Calculated properties

At the RPBE level, ordered AlP₀.₅Sb₀.₅ (#160) (under 1 GPa) shows a lowest ω_opt(Γ) (< 0 if imaginary) of 75.21 cm⁻¹.

At the PBE level, Li3AsTe4 (I-42m) shows a hole conductivity effective mass (directional harmonic mean) of 0.711 m₀.

According to PBEsol, BaSrTi2O6 (Pmm2) (+1% biaxial strain in the (100) plane) has a maximum distance from O to its first-shell neighbors of 2.030 Å and an out-of-plane strain normal to (100) of -0.644 %.

At the LDA level, a two-dimensional crystal of MoSeTe (remark: doubtful) shows an E_vac − E_CBM of 4.47 eV.

At the SCAN level, ZnSnO₃ (zinc tin trioxide) (#155) shows a hole conductivity effective mass (directional harmonic mean) of 1.764 m₀.

At the MS2 level, LuTaO₄ (lutetium orthotantalate) (#115) (remark: doubtful) shows a me* of 0.69 m₀.

At the PBE level, a two-dimensional crystal of SnVSe₄ (-2% in-plane uniaxial strain perpendicular to the shortest lattice vector) (remark: doubtful) shows a spin polarization around the Fermi energy of 53.26 % and a maximum site-projected spin moment of 0.861 Bohr magnetons.

Measurements on CuI (F-43m) find a band gap of 3.12 eV. According to HSE06, γ-copper monoiodide has a calculated smallest direct gap of 2.828 eV.

In experiments on unstrained Ba2LaAg5S6 (C2/m), the volume is 23.47 Å³/atom (diffraction). According to PBEsol, Ba2LaAg5S6 (C2/m) (+2.4% biaxial strain in the (001) plane) has a volume of 23.6 Å³ per atom.

At the r2SCAN level, V₂W₂Ge₃Si₅ (#6) shows a N(E) within ~0.4 eV of EF of 0.306 states/eV per atom.

According to PBE, YLuO3 (P3m1) (+3% biaxial strain in the (0001) plane, other dimensions held) has a static relative permittivity of 32.9.

According to PBE, Ge3Si3N8 (R3) (+1% uniaxial strain along [0001]) has a volume of 10.7 Å³ per atom.

At the r2SCAN level, AsSb₃ (#8) (-1% (100) biaxial strain) shows a N(E) within ~0.2 eV of EF of 0.077 states/eV per atom.

According to HSE06@PBE, Sn2GeSiO8 (P2/m) (+4.5% biaxial strain in the (001) plane, other dimensions held) has a calculated band gap of 2.03 eV.

According to PBEsol, VCo₃Li₂O₈ (#166) has a calculated band gap of 0.27 eV.

At the PBEsol level, GaFe₂ (#65) shows a volume of 11.8 Å³ per atom.